Calculated properties

[Boltzmann transport at a constant relaxation time (r2SCAN's bands fitted to HSE06's, with spin-orbit coupling)] AgGa₃Sb₂Te₂ (P4̄m2), temperature: 900, bands: hse06: undoped Seebeck coefficient at 900 K = -200 μV/K
[HSE06 with spin-orbit coupling where it matters, over all directions] ClIIn₂ (I4̄m2), carriers: electrons: electron effective mass m* = 0.29 mₑ
[DFT (r2SCAN)] CLa₄PtTe₂ (R3̄m): net magnetic moment μ = 0.00 μB per atom
[hybrid DFT (HSE06)] hafnium zirconium nitride Hf₂ZrN₄ (R3̄m): V/N = 12.0 Å^3/atom
[r2SCAN+DMFT at 600 K with no U on the anions, paramagnetic, at long wavelengths] vanadium tungsten oxide VWO₄ (I4₁md): long-wavelength refractive index from DMFT = 2.90
[DFT (r2SCAN)] intermetallic SrCu₄Zn₂ (P2₁/c): compression modulus = 77 GPa
[r2SCAN+U+rVV10] CuCo4O5 (P-1): V/N = 9.6 Å^3/atom
[hybrid DFT (HSE06)] erbium tungsten boride ErWB₄ (Pbam) (remark: 4f levels left out): theoretical direct band gap = 0.56 eV
[r2SCAN+D4] TaSi2P4 (R3m): V/N = 19.2 Å^3/atom
[DFT (r2SCAN)] strontium vanadium oxide SrV₂O₆ (Pnma): net magnetic moment μ = 0.00 μB per atom
[DFT (r2SCAN)] potassium sodium aluminum fluoride KNa₁₁Al₄F₂₄ (R3), (022̄1) surface plane (remark: perhaps lowered by a distortion): surface energy = 0.52 J m-2
[strained cells' stresses (r2SCAN+rVV10)] Si₂Te₃ (P1), temperature: 600, bands: hse06, carriers: electrons, doping: 19: longitudinal modulus used as AMSET input = 26 GPa
[r2SCAN+U] iron niobium oxide FeNbO₄ (P4̄2₁m) (remark: without LO-TO splitting): highest Γ-point phonon frequency = 828 cm^-1; vs experiment: FeNbO4 (monoclinic, ordered wolframite type, P2/c): highest zone-centre phonon = 818 cm⁻¹ (powder, Raman)
[the Boltzmann equation for a metal (r2SCAN, scaled by Ziman's formula, with PBEsol's spin-orbit correction)] intermetallic Pt₃Sn₂Bi (Cmcm): phonon-limited resistivity at 77 K from the Ziman formula (r2SCAN, including any spin-orbit correction) = 8.74 μΩ·cm
[the Bethe-Salpeter equation for an X-ray absorption spectrum (on r2SCAN's bands)] FHO (P2₁2₁2₁): BSE absorption cross-section at the first F K-edge peak = 5.35 Mb
[DFT (r2SCAN)] AsSc₂Se (R3̄m), spin-orbit: if heavy: lowest principal value of ρ_e-ph at room temperature from r2SCAN with any correction for spin-orbit interaction = 17.68 μΩ·cm, resistivity anisotropy ρ_max/ρ_min (r2SCAN, with any spin-orbit correction) = 1.25, phonon contribution to the electrical resistivity at 77 K (Ziman formula) = 2.24 μΩ·cm, r2SCAN phonon-limited temperature coefficient of resistivity α at room temperature with any correction for spin-orbit coupling = 0.377 % per K, electron Drude lifetime τ_D at room temperature from r2SCAN, with spin–orbit correction if any = 12.4 fs, ħω_p (r2SCAN, incl. any SOC correction) = 4.57 eV
[r2SCAN+rVV10] ZrIrSb (F-43m): ρ = 10.71 g/cm³, cohesive energy per atom = 6.55 eV atom⁻¹
[DFT (r2SCAN)] V2CoNi4 (C2/m): V/N = 11.1 Å^3/atom
[DFT (r2SCAN)] Ba₃O₆Te (P2₁/c), temperature: 300: lattice thermal conductivity along the c axis at room temperature (BTE, r2SCAN) = 0.57 W m-1 K-1
[Boltzmann equation in r2SCAN+rVV10] cesium silver gallium sulfide Cs₃Ag₂GaS₄ (P2₁/c), temperature: 300: average lattice thermal conductivity at room temperature from the Boltzmann transport equation with r2SCAN = 0.28 W m-1 K-1, smallest eigenvalue of the κ_L tensor at room temperature (r2SCAN-BTE) = 0.26 W m-1 K-1, ratio of κ_L in the most conductive direction to that in the least conductive at room temperature (Boltzmann transport, r²SCAN) = 1.21, mean fractional phonon linewidth ⟨Γ/ω⟩ at room temperature from vdW-corrected r²SCAN = 6.3 %, wave-like tunneling fraction of the lattice thermal conductivity at room temperature from r2SCAN with van der Waals corrections = 53 %
[r2SCAN+rVV10] Sb₅Te₁₁ (R3̄m), (0001) surface plane: surface energy = 0.17 J m-2
[DFT-PBEsol] molybdenum technetium silicide MoTc₂Si (P4/mmm), (211) surface plane: surface energy = 2.72 J m-2
[DFT (r2SCAN)] S₂SeZn₃ (Imm2): ρ = 4.56 g/cm³, energy relative to competing phases = 6 meV atom⁻¹, cohesive energy per atom = 3.07 eV atom⁻¹
[DFT (r2SCAN)] niobium carbide NbC (P6₃/mmc), (101̄1) surface plane: surface energy = 2.39 J m-2; vs experiment: NbC (Fm-3m): mean surface energy = 2.35 J/m²